Computed values

ordered Sr0.75Ca0.25O (space group Pm-3m)
functional: G0W0@r2SCAN
calculated Eg^G₀W₀: 5.79 eV

Al9Ru16Ta7 (space group P4/mmm)
functional: r²SCAN
ΔEf: -0.82 eV per atom

Na2Li2Sr2CaSi2N6 (space group Cm)
functional: an estimate of Ce³⁺'s light (PBEsol ΔSCF and a learned potential's force constants)
estimated Ce³⁺ Stokes shift: 0.32 eV
estimated spectral width of each of the two luminescence bands of trivalent cerium at 300 K: 234 meV

Hg2Mg (space group P-3m1)
functional: r2SCAN+U+rVV10
shear modulus: 10 GPa
Young's modulus E: 29 GPa

PbKCl3 (space group Pnma)
functional: r2SCAN+rVV10
shear modulus: 8 GPa
Young's modulus E: 20 GPa

SnAlTi6O (space group Pmn21)
functional: r²SCAN
net spin moment: 0.00 μB/atom

MoB2S4 (space group P-6)
functional: an optimally tuned hybrid (PBE-based, with a spin-orbit correction)
calculated Eg,dir − Eg,fund (OT hybrid functional): 0.10 eV

ZrSc3P4 (space group Cmmm)
functional: r²SCAN
ΔEf: -1.67 eV per atom

TaSrCs2O4F (space group P4/nmm)
functional: r²SCAN
net spin moment: 0.00 μB/atom

U7ThMn2N16 (space group Amm2)
functional: r²SCAN
volumetric mass density: 11.53 g/cm3
energy relative to the most stable decomposition products: 40 meV/atom
E_coh: 6.36 eV per atom

CoScC2 (space group P4/nmm)
functional: r²SCAN
shear modulus: 115 GPa
Young's modulus E: 293 GPa

Mo8IrSc7O32 (space group C2/m)
functional: r²SCAN
ΔEf: -2.63 eV per atom

WTeSe (space group R3m)
functional: the study of doping limits (r2SCAN+rVV10, against HSE06's band edges)
VBM-referenced Fermi energy at the hole-doping limit: -1.36 eV
CBM energy minus n-type Fermi-level pinning energy: -0.70 eV

Co2AsP3 (space group P21)
functional: r²SCAN
ΔEf: -0.45 eV per atom

Hf3Mg2Li2N6 (space group R-3m)
functional: r²SCAN
ΔEf: -1.54 eV per atom

Nb2Si3As (space group Cmcm)
functional: r²SCAN
net spin moment: 0.00 μB/atom

SrTe2O7 (space group P31)
functional: r²SCAN
ΔEf: -1.48 eV per atom

CdO2 (space group Pnnm)
functional: r2SCAN+rVV10
bulk modulus: 131 GPa

orthorhombic perovskite CrLaO3
functional: r2SCAN+U
bulk modulus: 185 GPa
lab value: bulk modulus = 188 GPa (high-pressure neutron powder diffraction at room temperature)

V8Hf3RaO24 (space group P-1)
functional: HSE06
V/N: 14.4 A^3/atom

Rh8CsSi8 (space group P4/m)
functional: r²SCAN
volumetric mass density: 6.73 g/cm3
energy relative to the most stable decomposition products: 389 meV/atom
E_coh: 5.20 eV per atom
N(EF): 0.54 per eV per atom

LiGdMg2Mo6O16 (space group P3m1)
functional: r2SCANh
calculated direct band gap: 1.73 eV
volumetric mass density: 5.83 g/cm3
energy relative to the most stable decomposition products: 4 meV/atom

BeSnP2 (space group Pna21)
functional: HSE06
calculated direct band gap: 1.58 eV
calculated E_gap with SO coupling: 1.47 eV

Co4Ca7Na5N12 (space group Pm), neutral N monovacancy, N-rich regime
functional: r²SCAN
E_f: 0.46 eV